Computed values

Crystal; Symmetry; Case; Functional; Cell volume per atom [Å^3/atom]; experimental value
SnWO5; Pmm2; at 12 GPa; GGA-PBEsol; 13.1; -
Mn2SeTe; C222; -2% uniaxial strain along [001]; GGA-PBEsol; 25.5; -
RhPtCoFe; Pmmm; -; GGA-PBEsol; 12.8; -
InP₃O₉ (indium metaphosphate); Cc; -; PET-OMAD-S+D3(BJ) (machine-learned potential); 13.0; volume = 13.12 Å³/atom (diffraction)
L12-ordered PtFe₃; -; +1% uniaxial strain along [001]; GGA-PBEsol; 12.4; unstrained PtFe3 (Pm-3m): volume = 12.97 Å³/atom (diffraction)
Ta2O5; Cmmm; -; rev-vdW-DF2; 13.7; Ta2O5 (Pmmm): volume = 12.73 Å³/atom (diffraction)
NbTaO₅; P2₁/m; -; SevenNet-l3i5 (machine-learned potential); 14.2; -
Pd₄PtCo₄Fe₃; Pmm2; -; DFT-LDA; 12.2; -
Cu4Zn4AsP3; P-43m; -1.5% biaxial strain in the (001) plane; PET-OMAD-S (machine-learned potential); 14.9; -
ordered In₀.₅Ga₀.₅As₀.₂₅P₀.₂₅Sb₀.₅; Pm; -; GGA-PBE; 29.0; -
Ti₂S₃O; Amm2; -1.6% uniaxial strain along [010]; DFT-LDA; 15.6; -
HgCd₆PbSe₈; Pm; +1% biaxial strain in the (001) plane; GGA-PBEsol; 29.8; -
YAl3Ga2N6; P3m1; -; GGA-PBE; 9.9; -
Sr₂FeNbO₆ (strontium iron niobate); P4/mmm; -; r²SCAN; 12.7; -
CrMoN2; P3m1; -; GGA-PBEsol; 10.8; -
FeCo; Pmm2; -3% biaxial strain in the (001) plane; MEAM (force field); 11.0; unstrained FeCo (Pm-3m): volume = 11.66 Å³/atom (diffraction)
Li2MnV3O8; P31c; -; PBE+U; 10.8; -
CsCl-type CdTm; -; -; MACE-MPA-0 (machine-learned potential); 25.3; volume = 24.21 Å³/atom (diffraction)
SnTiCa₂O₆; Fm3̄m; -; AM05; 12.4; -
PbHgTi₄C₂; P6̄m2; +1% biaxial strain in the (11-20) plane; GGA-PBEsol; 15.0; -
B2 MnNi; Pm3̄m; -; GGA-PBE; 12.6; volume = 13.23 Å³/atom (diffraction)
alpha-Zr; P63/mmc; -1.5% biaxial strain in the (10-10) plane; PET-OMat-S (machine-learned potential); 23.1; unstrained Zr (P63/mmc): volume = 23.28 Å³/atom (diffraction)
ZrAu₄S₄; I4̄2m; -; GGA-PBEsol; 22.1; -
wurtzite aluminium nitride; P6₃mc; -; PET-OMAD-S (machine-learned potential); 10.5; volume = 10.43 Å³/atom (diffraction)